When HgCdSTe [R3m, #160] is calculated with Stillinger-Weber (force field), the volume is 29.1 Å³/atom.

We ran PET-MAD-S 1.6 (machine-learned potential) on TaW2Ag intermetallic [Fm-3m, #225] and found that its volume is 16.7 Å³/atom.

We ran r²SCAN on Ba2Ti2SnO8 [C2/m] and found that its volume is 15.1 Å³/atom.

When lithium tin telluride (Li2SnTe3) [Cc, #9] is calculated with HSE06, the volume is 32.6 Å³/atom.

We ran HSE06 on Ag2CdGeSe3Te [Cm, #8] (+1% [100] uniaxial strain) and found that its volume is 28.1 Å³/atom.

In the lab, Ni3S4 (Fd-3m) shows a volume of 16.05 Å³/atom (diffraction). When nickel sulfide (Ni3S4) [C2/m, #12] is calculated with PBEsol, the volume is 13.7 Å³/atom.

When vanadium molybdenum boride (VMoB3) [Cmcm, #63] is calculated with MACE-MPA-0 (machine-learned potential), the volume is 8.9 Å³/atom.

We ran MACE-MPA-0+D3(BJ) (machine-learned potential) on Nb2Re2S7Te [Pm, #6] (+1.5% [010] uniaxial strain) and found that its volume is 19.0 Å³/atom.

When MgCo2B2 [I4/mmm] is calculated with PBEsol, the volume is 9.6 Å³/atom.

When scandium zirconium nitride (ScZr5N6) [C2/m, #12] (under 4 GPa pressure) is calculated with r²SCAN, the volume is 11.8 Å³/atom.

When ordered Cd0.2Zn0.8O [I4/mmm, #139] (-2% equibiaxial strain in (001)) is calculated with MACE-MPA-0 (machine-learned potential), the volume is 10.8 Å³/atom.

We ran r²SCAN on CaMg2AsSb [P3m1, #156] and found that its volume is 25.9 Å³/atom.

We ran MACE-MPA-0 (machine-learned potential) on Ti8CoPd3 intermetallic [P4/mmm, #123] (+2% equibiaxial strain in (110)) and found that its volume is 15.8 Å³/atom.

When Li8Ge [I4/mmm] is calculated with PET-OMAD-S (machine-learned potential), the volume is 17.4 Å³/atom.

We ran PET-OMat-S (machine-learned potential) on V5Se4 [I4/m] and found that its volume is 16.1 Å³/atom.

We ran PBEsol on MnAl2Ga [P63/mmc] (spins up-down-up-down) and found that its volume is 14.5 Å³/atom.